First-principles data

orthorhombic CsYLuF₇ [Amm2, No. 38] was studied in r²SCAN+D3(BJ) (remark: without LO-TO splitting), where its highest zone-center phonon equals 504 cm-1.
Within PBEsol+D3(BJ), BaMgAl3 [I-4m2] is found to have a formation energy of -0.18 eV/atom.
Within HSE, trigonal barium metatantalate (BaTa₂O₆) [P3̄1m, No. 162] (+3% equibiaxial strain in (112̄0), other strain components zero) is found to have a calculated band gap of 5.76 eV. As measured, unstrained BaTa2O6 (orthorhombic) has a band gap of 4.1 eV.
monoclinic elemental tin (Sn) [C2/m, No. 12] was studied in PET-OMAD-S (machine-learned potential) (remark: metallic, and in good metals electrons carry most of the heat; the lattice part leaves out scattering by electrons, so may be too high), where its mean lattice thermal conductivity at 300 K equals 2.869 W/(m K) and its mean lattice thermal conductivity at 300 K with a single isotope of each element equals 2.906 W/(m K). Measurements on Sn (β, I41/amd) find a thermal conductivity of 67 W/(m K).
Within GGA-PBEsol, orthorhombic Zr₂Si₃ [Fdd2, No. 43] (remark: without LO-TO splitting) is found to have a highest zone-center phonon of 385 cm-1.
Fe6Ir2RhAu3 [C2/m] was studied in r²SCAN, where its volume equals 14.1 Å³/atom.
Within HSE, tetragonal Ti₂ZnPb [P4/mmm, No. 123] is found to have a calculated band gap of 0.00 eV.
trigonal KNaSbH [P3m1, No. 156] was studied in PET-OMAD-S (machine-learned potential), where its volume equals 27.9 Å³/atom.
Within HSE, hexagonal BaTiAs₂ [P6₃/mmc, No. 194] (using the BaHfAs₂ cell parameters) is found to have a density of states within about 0.2 eV of the Fermi level of 0.165 states/eV per atom.
Within mBEEF, Pb3HgTe4 [P4/mmm] is found to have a formation energy of -0.29 eV/atom.
tetragonal ordered Ta₂Al₀.₅Ga₀.₅ [I422, No. 97] was studied in DFT-LDA, where its density of states within about 0.2 eV of the Fermi level equals 0.558 states/eV per atom.
tetragonal InBSb₂ [P4̄m2, No. 115] (under uniaxial strain of +2% in the [100] direction, other dimensions fixed) was studied in GGA-PBEsol, where its calculated band gap equals 0.00 eV.
monoclinic ordered Cd₀.₂₅Zn₀.₇₅Se₀.₅Te₀.₅ [Cm, No. 8] (+2.4% biaxial strain parallel to (001)) was studied in GGA-PBEsol (remark: without LO-TO splitting), where its highest zone-center phonon equals 201 cm-1.
Within r²SCAN-L, TiRhCo2 [I4/mmm] (at 4.5 GPa) is found to have a calculated band gap of 0.00 eV.
rhombohedral KHCl₂ [R3̄m, No. 166] was studied in GGA-PBEsol, where its bulk modulus equals 12 GPa.
Within HSE, orthorhombic CaLaNi₂Si₄ [Amm2, No. 38] (+3% biaxial strain parallel to (100)) is found to have a volume of 18.0 Å³/atom.
Within HSE, cubic K₂YO₆I [Fm3̄m, No. 225] (+3% equibiaxial strain in (001), other strain components zero) is found to have a calculated smallest direct gap of 3.958 eV, an energy relative to the unstrained cell of 22.33 meV/atom and a mean in-plane stress, positive in tension of 7.811 GPa.
tetragonal cadmium thioindate (CdIn₂S₄) [P4̄2m, No. 111] was studied in r²SCAN, where its static dielectric constant equals 9.2. Experiment gives CdIn2S4 (Fd-3m) a static permittivity of 17.
Within GGA-PBEsol, tetragonal HfTiCN [I4₁md, No. 109] (using the HfZrCN cell parameters) is found to have a resistivity from phonons at 300 K (in the basal plane) of 32.69 μΩ cm, a resistivity from phonons at 300 K (along c) of 52.34 μΩ cm, an electron-phonon coupling constant λ of 0.674 and an electrons' mean free path at 300 K of 3.395 nm.
Within MACE-MPA-0 (machine-learned potential), rhombohedral Ti₃Mg₂ [R3̄m, No. 166] is found to have a formation energy of 0.23 eV/atom.
Within HSE, rhombohedral Rb₃Al₂GaBi₃H₃ [R3, No. 146] is found to have an electron effective mass of 0.06 m_e.
ilmenite-type ZnSnO3 [R-3] was studied in PBEsol0, where its calculated band gap equals 4.22 eV. Experimentally, it has a band gap of 3.7 eV (powder, optical absorption).
GaAs [C2/m] was studied in HSE, where its calculated band gap equals 0.81 eV. When GaAs (sphalerite, F-43m) is measured, the band gap is 1.43 eV (at Γ).
Within r²SCAN, rhombohedral NiAlPSe [R3m, No. 160] is found to have a formation energy of -0.42 eV/atom.
monoclinic ordered Cs₁.₅Rb₀.₅AuSb [Pm, No. 6] was studied in EV93, where its electron effective mass equals 0.57 m_e.
cubic HfRhPdSn [F4̄3m, No. 216] was studied in r²SCAN, where its formation energy equals -0.74 eV/atom.
Ti4Zr4BiSb3 [Amm2] was studied in SOGGA (remark: doubtful: the cell and its end members may not have kept one structure), where its energy of mixing from TiZrBi and TiZrSb in the I4/mmm structure equals 2.847 meV/atom.
Within PET-OMat-S (machine-learned potential), tetragonal barium disulfide (BaS₂) [I4/mcm, No. 140] is found to have a volume of 28.3 Å³/atom. Experimentally, BaS2 (C2/c) has a volume of 29.04 Å³/atom (diffraction).
Within r²SCAN, rhombohedral TaIrCoAl [R3m, No. 160] (-3% biaxial strain parallel to (110)) is found to have a strain normal to the (110) plane of 2.413 %.
Sr2LaHfO6 [C2/m] was studied in HSE (remark: doubtful: a missing or small moment may come from starting with too little spin, or none), where its density of states within about 0.4 eV of the Fermi level equals 0.777 states/eV per atom.
tetragonal Ca₂LaNi [P4mm, No. 99] was studied in GGA-PBEsol, where its lowest optical phonon at the zone centre (negative if imaginary) equals 61.62 cm⁻¹, its resistivity from phonons at 300 K (in the basal plane) equals 40.81 μΩ cm, its resistivity from phonons at 300 K (along c) equals 86.67 μΩ cm, its electron-phonon coupling constant λ equals 0.352 and its electrons' mean free path at 300 K equals 4.757 nm.
Within PET-MAD-S 1.6 (machine-learned potential), hexagonal MoRh [P6̄m2, No. 187] is found to have a volume of 14.6 Å³/atom.